Calculated properties

compound & system & experiment & functional & average high-frequency dielectric constant \\
\hline
willemite-II Si$_{3}$N$_{4}$ & -0.5% (001) biaxial strain & unstrained Si3N4 (P63/m): electronic permittivity = 4 & DFT (r2SCAN) & 4.380 \\